DFT results

alpha-MnMoO4 [C2/m] was studied in vdW-DF2 (remark: in its own antiferromagnetic order), where its net magnetic moment μ equals 0.00 μ_B/atom. TlGaTe2 [I4/mcm] was studied in r2SCAN, where its cohesive energy equals 2.82 eV per atom. P2Se5 [P21/c] was studied in OFR2, where its calculated minimum direct energy gap equals 1.15 eV. A15 Mo3Si was studied in rev-vdW-DF2, where its polycrystalline shear modulus G equals 131 GPa, its isotropic Young's modulus equals 336 GPa, its Poisson's ratio (polycrystalline average) equals 0.282, its second-order elastic constant C11 equals 480 GPa, its second-order elastic constant C12 equals 144 GPa and its second-order elastic constant C13 equals 144 GPa. Experiment gives Mo3Si (Pm-3n) a Young's modulus of 304.11 GPa and a C11 of 505 GPa (single crystal, nanoindentation). BaAl4Se7 [Pc] was studied in MS2, where its lattice parameter a equals 7.679 Å, its b-axis lattice constant equals 6.547 Å, its unit-cell edge length c equals 14.855 Å and its crystallographic angle β equals 120.90 degrees. LaCoGe3 [I4mm] was studied in revPBE+D3, where its sound velocity, longitudinal equals 4.99 km/s, its transverse acoustic velocity equals 2.86 km/s and its Θ_D equals 361 K. Within MS2, Tl3AsSe3 [R3m] is found to have a formation energy of -0.28 eV per atom. CdCl2-type NiCl2 was studied in BLYP (remark: it relaxed far from the starting structure), where its formation energy equals -0.70 eV per atom. Experiment gives NiCl2 (R-3m) a formation enthalpy of -75.5 kcal/mol (298 K). Within B3LYP, tetragonal FeTe is found to have a calculated minimum direct energy gap of 1.64 eV. Within LDA, Os2Si3 [Pbcn] is found to have a calculated band gap of 0.81 eV. When Os2Si3 (Pbcn) is measured, the band gap is 2.3 eV (orthorhombic). inverse spinel MgFe2O4 [Imma] was studied in r2SCAN0 (remark: in the model cell's axes, which needn't be the real crystal's), where its second-order elastic constant C11 equals 339 GPa, its second-order elastic constant C12 equals 111 GPa, its second-order elastic constant C13 equals 149 GPa, its second-order elastic constant C33 equals 291 GPa, its second-order elastic constant C44 equals 110 GPa and its second-order elastic constant C66 equals 67.9 GPa. zabuyelite (Li2CO3) [C2/c] was studied in r2SCAN+D4, where its calculated minimum direct energy gap equals 5.95 eV. Measurements on it find an optical gap of 7.5 eV (roughly, between 7.1 and 7.6 eV by the onset's assumed shape, at 295 K, by reflection electron energy loss spectroscopy). skutterudite IrSb3 was studied in HSE06+D3, where its formation energy equals -0.48 eV per atom. As measured, IrSb3 (Im-3) has a formation enthalpy of -182 kJ/mol (powder, high-temperature direct synthesis calorimetry). Within PBEsol, ZnMoO4 [P-1] is found to have a lattice parameter a of 6.971 Å, a b-axis lattice constant of 8.310 Å, a unit-cell edge length c of 9.722 Å, an α of 96.49 degrees, a crystallographic angle β of 107.18 degrees and a unit-cell parameter γ of 101.89 degrees. LuNi2B2C [I4/mmm] was studied in LAK, where its polycrystalline shear modulus G equals 83.6 GPa, its isotropic Young's modulus equals 219 GPa, its Poisson's ratio (polycrystalline average) equals 0.312, its second-order elastic constant C11 equals 292 GPa, its second-order elastic constant C12 equals 179 GPa and its second-order elastic constant C13 equals 119 GPa. As measured, it has a C11 of 293.9 GPa (77 K, ultrasonic phase method) and a C12 of 163.4 GPa (77 K, ultrasonic phase method). orthorhombic PbCl2 was studied in PBEsol, where its volume equals 25.6 Å3/atom. As measured, it has a volume of 25.91 Å³/atom (diffraction). KClO4 [Pnma] was studied in PBEsol, where its ε_s equals 7.4. As measured, it has a static permittivity of 5.9 (298 K, at 2 MHz). Within r2SCAN+rVV10, corrected for spin-orbit coupling, Heusler Ru2TiSn [Fm-3m] is found to have a formation energy of -0.67 eV per atom. Ca3Al2Si3O12 [Ia-3d] was studied in LAK, where its formation energy equals -3.29 eV per atom. Experimentally, it has a formation enthalpy of -3.444 eV/atom (grossularite, 298 K). siderite (FeCO3) was studied in rVV10, where its lattice parameter a equals 4.725 Å and its unit-cell edge length c equals 15.304 Å. As measured, FeCO3 (R-3c) has a = 4.72, c = 15.46 Å (siderite, about 95% FeCO3). Ba6Al4(B6O13)(B6O14)(BO3)2 [P-1] was studied in HSE06+D3, where its volume equals 12.3 Å3/atom. As measured, Ba6Al4(B6O13)(B6O14)(BO3)2 (P-1) has a volume of 12.44 Å³/atom (290 K, diffraction). Within r2SCAN0, Tl2SnS3 [C2/m] is found to have a lattice parameter a of 23.682 Å, a b-axis lattice constant of 3.849 Å, a unit-cell edge length c of 7.451 Å and a crystallographic angle β of 91.90 degrees. Within HSE06, Pb5S2I6 [C2/m] is found to have a volume of 38.1 Å3/atom. When it is measured, the volume is 35.26 Å³/atom (diffraction). Within PBE, YbP [Fm-3m] is found to have a second-order elastic constant C33 of 165 GPa, a second-order elastic constant C44 of 25.0 GPa and a second-order elastic constant C66 of 25.0 GPa. When YbP (Fm-3m) is measured, the C44 is 62 GPa (NaCl structure, single crystal, Brillouin scattering).